How well do first-principles methods describe Gd3Pd4 (R-3)?

Formation energy. In the lab it is -619.5 kJ/mol, or -0.9172 eV/atom (formation enthalpy, powder, direct synthesis calorimetry). Calculations give -0.864 eV/atom with r²SCAN.